crystal & space group & system & functional & result & measured \\
\hline
PdGeSe$_4$ & - & neutral V$_\text{Pd}$ defect in a sheet, 36-atom cell, μ$_i$ = μ$_i$(pure element) & DFT (PBEsol) & defect formation energy 4.18 eV & - \\
AgCuCdSiS$_4$ & #82 & Tl$_\text{Cd}$ defect, site fraction 1/4 & DFT (r2SCAN) & lattice constant a 5.644 Å; lattice constant c 10.48 Å; mean distance from the doped site to its 4 nearest neighbours 2.758 Å; change in volume per atom 1.522 % & - \\
NaAlSi & P4/nmm & - & WC & volume 20.7 Å³/atom & volume 21.03 Å³/atom (diffraction) \\
Y$_2$Fe$_2$CSn$_2$ & #12 & - & DFT (PBEsol) & lowest optical phonon at the zone centre (negative if imaginary) 84.19 cm⁻¹ & - \\